Simulation summary

Crystal; Symmetry; Case; Functional; Remark; Result; experimental value
InAl3Sb2As2; Amm2, #38; -; DFT-PBEsol; doubtful: the gap is so narrow that the bands may be inverted; hole conductivity effective mass (directional harmonic mean) 0.106 m_0; -
AlInPAs; R3m, #160; -0.8% biaxial strain parallel to (11-20); DFT-PBE; -; effective mass of electrons 0.08 m_0; -
ZrWO5; Pm, #6; -; DFT-PBEsol; -; heat of formation -2.67 eV/atom; -
In2AlGaSe6; P1, #1; -; MACE-MPA-0 (machine-learned potential); without LO-TO splitting; highest optical phonon frequency at Γ 378 cm⁻¹; -
LuCuNBr; P3m1, #156; cell parameters taken from LuCuNI; HSE06+D3(BJ); -; calculated electronic band gap 2.98 eV; -
Ti2PtAg; P4/mmm, #123; -; RPBE; -; average DOS within approximately ±0.2 eV of the Fermi level 1.373 states/eV per atom; -
NaCl-type AlAs; -; -; PET-OMAD-S (machine-learned potential); without LO-TO splitting; highest optical phonon frequency at Γ 181 cm⁻¹; AlAs (zinc blende, F-43m): highest zone-centre phonon = 363 cm⁻¹ (Raman)
Ca2Ge; Fm-3m, #225; -; DFT (r2SCAN); -; "polycrystalline Poisson's ratio ν (Hill average) 0.214; vL (polycrystal) 5.190 km s⁻¹; shear sound speed (polycrystalline) 3.131 km s⁻¹; ΘD (elastic) 329.0 K"; -
Sr2CaMoO6; Fm-3m, #225; -; DFT-PBE; -; calculated Eg^dir 2.186 eV; Sr2CaMoO6 (P21/c): optical gap = 2.7 eV (at room temperature, from the onset of optical absorption)
Sr2LaTaAs4; C2/m, #12; -; DFT-PBE; -; "a 14.49 Å; lattice parameter b 4.121 Å; unit cell dimension c 7.264 Å; mass per unit volume 6.187 g/cm3; mean nearest-neighbour (NN) spacing 2.839 Å; cell angle beta (conventional cell) 100.3 degrees"; -
Co3Cu2; P3m1, #156; -; DFT-PBE; -; net spin moment 0.95 Bohr magnetons per atom; -
AlSc2N3; C2/m, #12; -; DFT-PBE; -; cell volume per atom 10.5 Å³/atom; -
Al; Fm-3m; -; LDA (VWN); -; "average DOS within approximately ±0.2 eV of the Fermi level 0.398 states/eV per atom; average vF 15.23 10⁵ m/s"; -
CoAg2Al5; P-3m1, #164; ε_[0001] = +0.8%, uniaxial; DFT-PBE; -; ⟨ε⊥⟩ -0.203 %; -
LuGaYN3; Imm2, #44; -; RPBE; -; cell volume per atom 13.1 Å³/atom; -
FeCoPdNi; Pmm2, #25; -; DFT-PBE; -; "average DOS within approximately ±0.4 eV of the Fermi level 0.825 states/eV per atom; spin polarisation in the vicinity of the Fermi level -60.28 %; maximum spin magnetic moment on a single atom 3.079 Bohr magnetons"; -